* In2Al2P3As (space group Pm): PET-OMat-S (machine-learned potential) atomic volume 24.2 Å3/atom
* InAl4P2As3 (space group R3m), uniaxial strain ∥ [0001]: +2%: PBEsol cell parameter a 3.992 Å, lattice parameter c 50.27 Å, mass density 3.659 g cm⁻³, average distance from each atom to its closest neighbor 2.447 Å, minimum distance from P to its nearest neighbors 2.397 Å, distance from P to its farthest first-shell neighbor 2.569 Å
* SrPbTiSnO6 (space group R3m), uniaxial strain ∥ [0001]: -0.75%: PET-MAD-S 1.6 (machine-learned potential) atomic volume 12.7 Å3/atom
* GeSc2Te4 (space group Cmme): PBE (remark: doubtful: it includes the strain energy of another functional's geometry) energy difference ΔE with respect to the I-4m2 ordered configuration 8.143 meV atom⁻¹
* CrFe2CoNi8 (space group P4/mmm): PBE average DOS within approximately ±0.4 eV of the Fermi level 1.060 states/eV per atom, electron spin polarization in an energy window around E_F -15.30 %, maximum site-projected spin moment 2.945 Bohr magnetons
* Mn2SeTe (space group P-6m2): optB88-vdW ΔH_f -0.26 eV atom⁻¹
* SnGeSi6 (space group Cm), Cm atomic arrangement with 67% mixed pairs: PET-OMat-S (machine-learned potential) energy difference ΔE with respect to the P-42m ordered configuration -4.712 meV atom⁻¹
* AgBiCr2O8 (space group I-4): HSE06 theoretical lowest direct bandgap 2.338 eV
* PbO, 2D slab, lattice fixed to that of SnO: LDA theoretical energy gap 3.13 eV
* wurtzite AlN (space group P63mc), ε_biax = -1.5% in the (0001) plane: LDA (remark: without LO-TO splitting) highest phonon wavenumber at q = 0 (without LO–TO splitting) 747 cm^-1; vs measured: AlN (F-43m): highest zone-centre phonon 646 cm⁻¹ (film, infrared spectroscopic ellipsometry)
* InSc2N3 (space group P-3m1), ε_biax = +0.8% in the (0001) plane: PBE cell parameter a 3.273 Å, lattice parameter c 7.817 Å, mass density 5.651 g cm⁻³, average distance from each atom to its closest neighbor 2.276 Å, minimum distance from Sc to its nearest neighbors 2.257 Å, distance from Sc to its farthest first-shell neighbor 2.290 Å
* InF2, 2D slab: HSEsol (remark: doubtful: this k-mesh is coarse for a metal) E_vac − E_F 4.78 eV